First-principles data

compound; symmetry; observed; method; remark; result
Np3Os4Pt5; R3m, rhombohedral; -; PBE; -; "largest atomic magnetic moment 3.43 μB; saturation magnetization 0.50 T; magnitude of the spin polarisation of the Fermi-level density of states 70 %; min(E_non-FM) − E_FM 20 meV per magnetic atom"
NiTiO(PO4); C2/c; -; r²SCAN+U; -; "largest atomic magnetic moment 1.72 μB; saturation magnetization 0.39 T; min(E_non-FM) − E_FM 1 meV per magnetic atom"
Ba2CrOsO6; P-6m2; -; r²SCAN+U; -; "largest atomic magnetic moment 2.27 μB; saturation magnetization 0.00 T; min(E_non-FM) − E_FM -157 meV per magnetic atom"
ZrFe2Si2; Pbcm; -; r²SCAN; -; "largest atomic magnetic moment 2.21 μB; saturation magnetization 0.00 T; magnitude of the spin polarisation of the Fermi-level density of states 0.0 %; min(E_non-FM) − E_FM -76 meV per magnetic atom"
ZnFe3O2(PO4)2; C2, monoclinic; -; r²SCAN+U; -; "largest atomic magnetic moment 3.98 μB; saturation magnetization 0.00 T; min(E_non-FM) − E_FM -62 meV per magnetic atom"
NiSO3·5H2O; P1, triclinic; -; r²SCAN+rVV10; the magnetic order is undecided; "largest atomic magnetic moment 1.70 μB; saturation magnetization 0.14 T; min(E_non-FM) − E_FM 0.0 meV per magnetic atom"
Cs5Ni2B3O10; P2, monoclinic; -; r²SCAN+U; -; "largest atomic magnetic moment 0.77 μB; saturation magnetization 0.00 T; min(E_non-FM) − E_FM -6 meV per magnetic atom"
fluorite-type FeF2; -; "FeF2 (P42/mnm): ordered moment 4 μB (for Fe, 23 K); FeF2 (amorphous): saturation moment per atom 1.3 μB (film, approximate; saturated at high field, below 21 K, magnetization)"; PBE; -; "largest atomic magnetic moment 3.50 μB; saturation magnetization 0.00 T; min(E_non-FM) − E_FM -29 meV per magnetic atom"
Ba2Cu3O4Br2; I4/mmm, tetragonal; -; r²SCAN; -; "largest atomic magnetic moment 0.62 μB; magnitude of the spin polarisation of the Fermi-level density of states 50 %"
YbSnO3; R-3; -; r²SCAN; -; "largest atomic magnetic moment 0.23 μB; saturation magnetization 0.00 T; magnitude of the spin polarisation of the Fermi-level density of states 0.0 %"
Ti8Ni9Si2; P-6m2, hexagonal; -; r²SCAN; -; "largest atomic magnetic moment 0.65 μB; saturation magnetization 0.00 T; magnitude of the spin polarisation of the Fermi-level density of states 0.0 %; min(E_non-FM) − E_FM -10 meV per magnetic atom"
MnRhSi; Pnma; -; r²SCAN; -; "largest atomic magnetic moment 3.76 μB; saturation magnetization 1.07 T; magnitude of the spin polarisation of the Fermi-level density of states 7 %"
KCuFeF6; P4/nmm, tetragonal; -; r²SCAN+U; -; "largest atomic magnetic moment 4.02 μB; saturation magnetization 0.00 T; min(E_non-FM) − E_FM -110 meV per magnetic atom"
NdFeCuGe2; I-4m2, tetragonal; -; r²SCAN; 4f moments left out; "largest atomic magnetic moment 2.59 μB; saturation magnetization 0.00 T; magnitude of the spin polarisation of the Fermi-level density of states 0.0 %; min(E_non-FM) − E_FM -84.2 meV per magnetic atom"
MnP9F2; P-3m1, trigonal; -; r²SCAN+rVV10; the magnetic order is undecided; "largest atomic magnetic moment 4.24 μB; saturation magnetization 0.25 T; min(E_non-FM) − E_FM 0.0 meV per magnetic atom"
TlRaLaCuO5; P2_1, monoclinic; -; r²SCAN; -; "largest atomic magnetic moment 0.50 μB; saturation magnetization 0.00 T; min(E_non-FM) − E_FM -80.8 meV per magnetic atom"
EuOS; Cmce, orthorhombic; -; r²SCAN; the magnetic order is undecided; "largest atomic magnetic moment 6.08 μB; saturation magnetization 1.33 T; magnitude of the spin polarisation of the Fermi-level density of states 91 %; min(E_non-FM) − E_FM 3 meV per magnetic atom"
LaCrGe3; P63/mmc; ordered moment 1.22 μB (for Cr, by neutron diffraction), saturation moment per atom 0.25 μB (hexagonal); PBE; -; "largest atomic magnetic moment 1.45 μB; saturation magnetization 0.15 T; magnitude of the spin polarisation of the Fermi-level density of states 63 %; min(E_non-FM) − E_FM 5 meV per magnetic atom"
FeZn3; Pm-3m; -; r²SCAN; -; "largest atomic magnetic moment 2.55 μB; saturation magnetization 0.50 T; magnitude of the spin polarisation of the Fermi-level density of states 26 %; min(E_non-FM) − E_FM 39.1 meV per magnetic atom"
MnSiF6; P312; -; r²SCAN+U; -; "largest atomic magnetic moment 4.31 μB; saturation magnetization 0.00 T; min(E_non-FM) − E_FM -1 meV per magnetic atom"
KVBr3; P6_3/mmc, hexagonal; -; r²SCAN+rVV10; -; "largest atomic magnetic moment 2.47 μB; saturation magnetization 0.00 T; min(E_non-FM) − E_FM -133.6 meV per magnetic atom"
Ba4Ir5Cd; Pmmm, orthorhombic; -; r²SCAN; -; "largest atomic magnetic moment 0.41 μB; saturation magnetization 0.03 T; magnitude of the spin polarisation of the Fermi-level density of states 22 %"
MnH2BO3(OH); P2_1, monoclinic; -; PBE; -; "largest atomic magnetic moment 3.82 μB; saturation magnetization 0.00 T; min(E_non-FM) − E_FM -186.4 meV per magnetic atom"
CaMnInO4; P2_1, monoclinic; -; r²SCAN+U+rVV10; -; "largest atomic magnetic moment 3.30 μB; saturation magnetization 0.00 T; min(E_non-FM) − E_FM -10 meV per magnetic atom"